Computed values

cubic Bi1 Cd1 Li1 [F-43m] by r2SCAN meta-GGA => heat of formation -0.30 eV per atom
hexagonal Al1 Lu1 Si1 [P-6m2] by r2SCAN meta-GGA => heat of formation -0.54 eV per atom
Ruddlesden–Popper Cs3Cd2Cl7 by r²SCAN+rVV10 => heat of formation -1.95 eV per atom
tetragonal La1 Mo2 P2 [I4/mmm] by r2SCAN meta-GGA => heat of formation -0.82 eV per atom
cubic In1 Pt2 Y1 [Fm-3m] by r2SCAN meta-GGA => heat of formation -0.99 eV per atom
PtGaSi [F-43m] by DFT (PBEsol) => heat of formation -0.55 eV per atom
beta-B2O3 [Cmc21] by r²SCAN+rVV10 => heat of formation -2.56 eV per atom; vs experiment: B2O3 (hexagonal, P3121): formation enthalpy -1272 kJ/mol, or -2.637 eV/atom
rhombohedral O5 Si1 Zn3 [R3m] by r2SCAN meta-GGA => heat of formation -1.97 eV per atom
double perovskite Cs2AgAuCl6 [I4/mmm] by r2SCAN meta-GGA => heat of formation -1.33 eV per atom
tetragonal Au1 Li2 Sn2 [I41/amd] by r2SCAN meta-GGA => heat of formation -0.47 eV per atom
orthorhombic Ga2 Ge1 N4 Zn1 [Pmn21] by r²SCAN+rVV10 => heat of formation -0.56 eV per atom
monoclinic Ag1 Cd3 Rb1 Te4 [Cm] by r²SCAN+rVV10 => heat of formation -0.56 eV per atom
tetragonal O4 Si1 Zn2 [I-42d] by HSE06 hybrid DFT => heat of formation -2.15 eV per atom; vs experiment: O4 Si1 Zn2 (willemite, R-3): formation enthalpy -1636.5 kJ/mol (298 K)
tetragonal Cu6 Li1 Pt1 [P4/mmm] by r2SCAN meta-GGA => heat of formation -0.14 eV per atom
NbPO5 [P-1], no spin by r2SCAN meta-GGA => heat of formation -2.65 eV per atom
monazite-type NdVO4 by r2SCAN meta-GGA => heat of formation -3.22 eV per atom
rhombohedral Ca1 Mg3 Te4 [R-3m] by r²SCAN+rVV10 => heat of formation -1.22 eV per atom
monoclinic Li2 Rb2 Te4 Zr1 [C2/m] by r2SCAN meta-GGA => heat of formation -1.22 eV per atom
rhombohedral Al1 O3 Sc1 [R3c] by DFT (PBEsol) => heat of formation -3.32 eV per atom
tetragonal Cd1 Li1 O4 V1 [I-4] by r2SCAN meta-GGA => heat of formation -2.18 eV per atom
PbIF [P4/nmm] by r²SCAN+rVV10 => heat of formation -1.69 eV per atom
Li2AuI3 [C222] by r²SCAN+rVV10 => heat of formation -0.90 eV per atom
triclinic Al2 F15 Lu3 [P-1] by r2SCAN meta-GGA => heat of formation -4.13 eV per atom
orthorhombic Br1 I1 Pb1 [Pnma] by r²SCAN+rVV10 => heat of formation -0.89 eV per atom
Ta3VRu2 [Cmmm] by DFT (PBE) => heat of formation -0.34 eV per atom
sulvanite Cu3VS4 by r²SCAN+rVV10 => heat of formation -0.70 eV per atom
tetragonal H3 Rh2 [P-4m2] by r2SCAN meta-GGA => heat of formation 0.04 eV per atom
PbCr2Se4 [P2/m] by r²SCAN+rVV10 => heat of formation -0.73 eV per atom
Li4NiNCl2 [Immm] by r2SCAN meta-GGA => heat of formation -1.22 eV per atom
cubic Fe1 Ni1 Ti2 [Fm-3m] by DFT (PBE) => heat of formation -0.37 eV per atom; vs experiment: Fe1 Ni1 Ti2 (alloy, Pm-3m): formation enthalpy -136.8 kJ/mol (300 K, solution calorimetry in liquid Al)
hexagonal B2 Mg3 [P63/mmc] by r2SCAN meta-GGA => heat of formation -0.09 eV per atom
orthorhombic Ni1 Sn1 Tm1 [Pnma] by r2SCAN meta-GGA => heat of formation -0.71 eV per atom